{"compound": "ordered Mg₀.₅Cd₀.₅S", "space_group": "P4/mmm", "method": "DFT-PBEsol", "remark": "without LO-TO splitting", "highest phonon wavenumber at q = 0 (without LO–TO splitting) [cm-1]": 274}
{"compound": "polar orthorhombic HfO₂", "space_group": "Pca2₁", "system": "under biaxial strain of -1% in the (100) plane", "method": "DFT (r2SCAN)", "remark": "without LO-TO splitting", "highest phonon wavenumber at q = 0 (without LO–TO splitting) [cm-1]": 753, "lab value": "unstrained HfO2 (P21/c): highest zone-centre phonon = 773 cm⁻¹ (Raman scattering)"}
{"compound": "CsSrBiBr₆", "space_group": "P312", "method": "optPBE-vdW", "remark": "without LO-TO splitting", "highest phonon wavenumber at q = 0 (without LO–TO splitting) [cm-1]": 153}
{"compound": "RbK₄CuSb₂", "space_group": "R3̄m", "method": "PBEsol+D3", "remark": "without LO-TO splitting", "highest phonon wavenumber at q = 0 (without LO–TO splitting) [cm-1]": 255}
{"compound": "TiZrSe4", "space_group": "P-3m1", "method": "rVV10", "remark": "without LO-TO splitting", "highest phonon wavenumber at q = 0 (without LO–TO splitting) [cm-1]": 265}
{"compound": "AlS", "space_group": "P6₃/mmc", "method": "HSE06+D3", "remark": "without LO-TO splitting", "highest phonon wavenumber at q = 0 (without LO–TO splitting) [cm-1]": 510}
{"compound": "PtB₂O₄", "space_group": "C2/c", "method": "SevenNet-l3i5 (machine-learned potential)", "remark": "without LO-TO splitting", "highest phonon wavenumber at q = 0 (without LO–TO splitting) [cm-1]": 1086}
{"compound": "TiNb₅", "space_group": "Cmmm", "system": "at 7.5 GPa", "method": "MACE-MPA-0 (machine-learned potential)", "remark": "without LO-TO splitting", "highest phonon wavenumber at q = 0 (without LO–TO splitting) [cm-1]": 230}
{"compound": "SrGa₂S₄", "space_group": "I422", "method": "r2SCAN+D3(BJ)-ATM", "remark": "without LO-TO splitting", "highest phonon wavenumber at q = 0 (without LO–TO splitting) [cm-1]": 406}
{"compound": "CsYHgF₆", "space_group": "P312", "method": "DFT-PBEsol", "remark": "without LO-TO splitting", "highest phonon wavenumber at q = 0 (without LO–TO splitting) [cm-1]": 441}
{"compound": "KRb3Cl4F4", "space_group": "Amm2", "system": "+1.8% shear strain between [001] and [100]", "method": "DFT-PBEsol", "remark": "without LO-TO splitting", "highest phonon wavenumber at q = 0 (without LO–TO splitting) [cm-1]": 427}
{"compound": "laitakarite (Bi₄Se₃)", "system": "-1.5% uniaxial strain parallel to [11̄00]", "method": "rVV10", "remark": "without LO-TO splitting", "highest phonon wavenumber at q = 0 (without LO–TO splitting) [cm-1]": 154}